DFT results

At the r2SCAN+D3 level, wurtzite OZn (space group P6₃mc) (remark: the highest of several in any direction) shows a LO phonon at Γ of 574 cm⁻¹. Experimentally, it has a zone-centre LO phonon of 574 cm⁻¹ (wurtzite, A1 (E parallel to c)).

According to HSE06, orthorhombic PdSe₂ (remark: the highest of several in any direction) has a LO phonon at Γ of 266 cm⁻¹.

According to PBEsol, HoPt3 (space group Pm-3m) has a formation energy of -1.0 eV per atom.

According to r2SCAN, chalcopyrite AgGaSe₂ (space group I-42d) has an electronic permittivity of 7.77. In the lab, it shows an electronic permittivity of 6.8 (298 K).

According to B3LYP, ReB4 (space group P63/mmc) has a lattice constant a of 2.944 Å and a lattice constant c of 10.802 Å. In experiments on it, a = 2.93, c = 10.815 Å (hexagonal, puckered boron layers linked by B2 dumbbells, 300 K, synchrotron powder XRD).

According to B3LYP, AlLiO₂ (space group P4₁2₁2) has a Debye temperature of 719 K. In the lab, AlLiO2 (phase not stated) shows a Debye temperature of 676 K (calorimetric, low-temperature heat capacity).

At the r2SCAN-L level, rock-salt TaC (space group Fm-3m) shows a formation energy of -0.6 eV per atom. Measurements on it find a formation enthalpy of -146.5 kJ/mol, or -0.7592 eV/atom (298 K).

At the HSE06+D3 level, B2 ClCs shows an isotropic shear modulus of 12.0 GPa, an isotropic Young's modulus of 29.8 GPa, an isotropic Poisson's ratio of 0.245, an elastic constant C11 of 39.0 GPa, an elastic constant C12 of 9.8 GPa and an elastic constant C13 of 9.8 GPa. Experimentally, it has a shear modulus of 10 GPa, a Young's modulus of 25 GPa (cubic, 293 K, polycrystal average from single-crystal data), a Poisson's ratio of 0.27 (cubic, polycrystal, 293 K), a C11 of 36.44 GPa (single crystal, 298 K) and a C12 of 9.2 GPa (ClCs structure, single crystal, 298 K, adiabatic, ultrasonic).

According to r2SCANh, Os2Si3 (space group Pbcn) has a lattice constant a of 11.153 Å, a lattice constant b of 8.935 Å and a lattice constant c of 5.575 Å. Experimentally, it has a = 11.094, b = 8.927, c = 5.551 Å (diffraction, on the paper's own axes).

At the PBE0 level, I₅LaO₁₆V (space group P2₁/c) shows a formation energy of -0.9 eV per atom.

At the vdW-DF-cx level, EuB6 (space group Pm-3m) shows a formation energy of -0.5 eV per atom.

According to HSEsol, NaCl-type AgF has a lattice constant a of 4.897 Å. As measured, it has a = 4.93 Å (NaCl type).

At the rVV10 level, gamma′-Ni3Al (space group Pm-3m) shows a spin moment of Ni of 0.28 μB. Experimentally, it has an ordered moment of 0.075 μB (cubic Cu3Au type (L1_2), for Ni, magnetisation).

At the PBEsol level, alpha-BiO₄Ta shows a formation energy of -2.3 eV per atom.

At the HSE06 with spin-orbit coupling level, TlBiTe2 (space group R-3m) (on the r2SCAN+rVV10 structure) shows a calculated band gap of 0.0 eV.

According to vdW-DF3-opt2, B₂Co₃Y (space group P6/mmm) has a lattice constant a of 4.963 Å and a lattice constant c of 3.013 Å. In the lab, it shows a = 5.033, c = 3.037 Å (polycrystal, powder XRD).